Computed values

Task: estimate the r²SCAN+SOC result for Hf₅Zn₄Al [P4/mmm, no. 123].
Answer: DOS within ~0.2 eV of E_F 0.405 states/eV per atom

Task: estimate the PET-MAD-S 1.6 (machine-learned potential) result for Zr₂Sn [P4/nmm, no. 129].
Answer: Hill shear modulus 37.44 GPa, VRH Young's modulus 99.40 GPa, elastic stiffness constant C11 111.2 GPa, elastic stiffness constant C12 86.39 GPa, elastic stiffness constant C13 72.95 GPa and elastic stiffness constant C33 192.9 GPa

Q: What does r2SCAN give for In₄Al₃Sb₂As₅ [R3m, no. 160]?
A: The ΔE_f is -0.4 eV/atom.

Task: estimate the r²SCAN+SOC result for Pb2RuTaO6 [P4/mmm] (at 5 GPa).
Answer: net spin moment 0.1 μB per atom

Task: estimate the r2SCAN result for Co₃Si [Pm3̄m, no. 221].
Answer: ΔE_f -0.1 eV/atom

Q: What does r²SCANh give for wurtzite-stannite CZGeSe ((100)-plane biaxial strain: -1.6%)?
A: The calculated min. direct gap is 0.884 eV.
When unstrained Cu2ZnGeSe4 (I-4) is measured, the band gap is 1.38 eV (powder, diffuse reflectance).

Q: What does rev-vdW-DF2 give for ruthenium tetraoxide (RuO₄) [C2/c, no. 15] ((001)-plane biaxial strain: -1%)?
A: The calculated min. direct gap is 2.386 eV.

Task: estimate the r2SCAN result for LaCu₂Ga₂ [P4/nmm, no. 129] (at the lattice parameters of LaIr₂Ga₂).
Answer: mean distance to the closest neighbouring atom 2.665 Å and Cu-site bond distance averaged over the first neighbor shell 2.512 Å

Task: estimate the HSE06 result for Rb3K2AgSb2 [R-3m].
Answer: calculated electronic band gap 1.3 eV

Q: What does BEEF-vdW give for AuSnSb [P2₁3, no. 198]?
A: The DOS within ~0.4 eV of E_F is 0.508 states/eV per atom.

Task: estimate the vdW-DF2 result for ZnN6 [C2] (at 4 GPa).
Answer: orientationally averaged effective hole mass (harmonic average) 3.113 m_e and median energy of optical excitations 5.644 eV

Q: What does r2SCAN give for Cu₃AsSe₄ [P4̄3m, no. 215] (-1% strain applied along the [001] axis)?
A: The DOS within ~0.2 eV of E_F is 0.370 states/eV per atom, the E(ε) − E(0) is 0.317 meV per atom and the tension-positive uniaxial stress is -0.404 GPa.

Task: estimate the BEEF-vdW result for Sr2Ni2Al [Immm].
Answer: volume 24 Å³/atom

Task: estimate the r2SCAN result for Cu₂SiTe₃ [Cm, no. 8] (Imm2 ordering).
Answer: volume 26 Å³/atom

Task: estimate the r²SCAN+D3(BJ) result for C₆H₁₈N₈O₆S₂ [P1̄, no. 2] ((001)-plane biaxial strain: -3.6%) (remark: doubtful).
Answer: orientationally averaged effective hole mass (harmonic average) 5.545 m_e

Q: What does PBEsol give for CdZn3S3Se [Cm]?
A: The bulk modulus is 69 GPa.